Simulation summary

PBEsol run on H4 In1 O4 Rb1 (C2, no. 5) finished: formation energy from the elements = -1.33 eV per atom
PBEsol run on Al2 H2 Sr1 (P3̄m1, no. 164) finished: formation energy from the elements = -0.33 eV per atom
r2SCAN+rVV10 run on dicesium hexachloroplutonate (Cs₂PuCl₆) (P3̄m1, no. 164) finished: formation energy from the elements = -2.35 eV per atom [experimental value: formation enthalpy -1950 kJ/mol (298 K, solution calorimetry in aqueous acid)]
r2SCAN+rVV10 run on Ag1 F5 Sn2 (I4/mmm, no. 139) finished: formation energy from the elements = -2.13 eV per atom
r2SCAN+rVV10 run on Cl2 Sr2 Te1 (P3̄m1, no. 164) finished: formation energy from the elements = -2.56 eV per atom
r2SCAN run on C3 Ga1 Hf1 Nb3 (R3m, no. 160) finished: formation energy from the elements = -0.71 eV per atom
r2SCAN run on As1 Bi1 Sc2 (P6₃/mmc, no. 194) finished: formation energy from the elements = -1.21 eV per atom
r2SCAN run on In1 Pb1 (P4/mmm, no. 123) finished: formation energy from the elements = 0.02 eV per atom [experimental value: In1 Pb1 (alloy, Fm-3m): formation enthalpy 2.594 kJ/mol, or 0.01344 eV/atom (315 K, liquid tin solution calorimetry)]